ScInN2 (Pmmn) by GGA-PBEsol => frequency of the lowest Γ-point optical mode (negative values denote imaginary frequencies) 112.7 1/cm, mean electronic dielectric constant ε∞ 9.273, average lattice thermal conductivity at 300 K 11.54 W/m·K, isotropic average of the lattice thermal conductivity tensor at 300 K in the absence of isotopic disorder 11.54 W/m·K, long-wavelength index of refraction (isotropic average) 3.045
MgLaRhGe2 (I-4m2) by r²SCAN+SOC => atomic volume 19.8 Å3/atom
HfMo4Se10 (P-3m1), in the HfSn4Se10 lattice by optB88-vdW => electronic DOS in a window of about ±0.4 eV centered on the Fermi energy 1.017 states/eV per atom, maximum local spin moment 0.001 Bohr magnetons
ScN (P-6m2) by HSE => atomic volume 11.6 Å3/atom; vs measured: ScN (Fm-3m): volume = 10.94 Å³/atom (diffraction)
HfTaSi (P4/nmm) by r²SCAN-L => atomic volume 17.8 Å3/atom
AuAlS2 (R-3m) by SG4 => θD from the mean sound velocity 271.3 K
Hf4Al2Si3Ge (Cm) by vdW-DF-cx => electronic DOS in a window of about ±0.4 eV centered on the Fermi energy 0.404 states/eV per atom
GdTeSe2O (P4/nmm) by r²SCAN => K0 67 GPa
WPt (Pmma) by HSE => atomic volume 15.1 Å3/atom
CaMnF6 (R-3m) by HSE => magnetization M 0.38 μB/atom
VSe (P63/mmc), (0001) in-plane biaxial strain of -0.8% by HSE (remark: not the ground state; without LO-TO splitting) => highest-frequency Γ mode without LO–TO splitting 263 1/cm
PoAlGaS4 (I-4) by rVV10+SOC => formation energy per atom -0.79 eV per atom